Crystal & Symmetry & Case & lab value & Theory & Result \\
\hline
InNi2SbZr2 & I-42d, #122 & - & - & GGA-PBE & net spin moment 0.00 μ_B/atom \\
Li2CrO4 & I-42d & element: Li & - & r2SCAN+U & average Li binding energy at interstitial sites 2.76 eV atom⁻¹; average Li intercalation voltage 2.76 V; ΔV/V_0 on Li insertion 6.7 %; number of Li atoms inserted per formula unit 1; energy of the Li-filled structure relative to competing phases 21 meV atom⁻¹ \\
AgIrO2 & R-3m, #166 & - & - & vdW-DF3-opt2 & heat of formation -0.46 eV atom⁻¹ \\
KNi2S3 & P-3m1, #164 & - & - & r2SCAN+rVV10 & heat of formation -0.74 eV atom⁻¹ \\
LaBiFe2O6 & Cm & - & LaBiFe2O6 (orthorhombic perovskite, Pnma): band gap 2.17 eV (ceramic, UV-Vis-NIR diffuse reflectance) & r²SCAN & calculated smallest direct band-gap energy E_g,dir 1.85 eV \\
AlCaO4Sm & I4mm, #107 & - & - & r2SCAN+rVV10 & ρ_calc 5.86 g/cm3; signed distance to the hull of all other phases (positive above) 9 meV atom⁻¹ \\
AsPtU & P63/mmc, #194 & - & - & r²SCAN & exothermicity of the reaction with ice 1.81 eV per molecule \\
CaCo2Sb2 & I4/mmm, #139 & - & - & r²SCAN & ρ_calc 6.66 g/cm3; signed distance to the hull of all other phases (positive above) 173 meV atom⁻¹; crystal binding energy relative to isolated atoms 3.63 eV atom⁻¹; total DOS at the Fermi energy 0.45 per eV per atom \\
O3-lithium iron(III) oxide & - & element: Li & - & PBEsol+U+V (each end's U and V by linear response) & average voltage for full Li extraction (PBEsol+U+V) 4.33 V \\
InPaPd2 & P63/mmc, #194 & - & - & r²SCAN & V/N 20.3 Å³ per atom \\
BeO (beryllium oxide) & Pbam, #55 & - & BeO (P63mc): band gap 10.6 eV & r²SCAN & calculated smallest direct band-gap energy E_g,dir 8.32 eV \\
InLuO3 & Pnma, #62 & - & - & r²SCAN & heat of formation -2.78 eV atom⁻¹ \\
GaO2Y & R3m, #160 & - & - & r2SCANh & V/N 17.1 Å³ per atom \\
BiLi5Mn2P2 & I4/mmm, #139 & - & - & r²SCAN & net spin moment 0.00 μ_B/atom \\
ZnIn2Se4 & I-4 & - & smallest direct gap 1.82 eV (thiogallate, 300 K, optical), density 5.44 g/cm³ (defect chalcopyrite) & HSE & calculated smallest direct band-gap energy E_g,dir 1.96 eV; ρ_calc 5.22 g/cm3; signed distance to the hull of all other phases (positive above) -19 meV atom⁻¹ \\
BeF3Rb & P212121, #19 & - & - & r²SCAN & calculated E_g 7.70 eV \\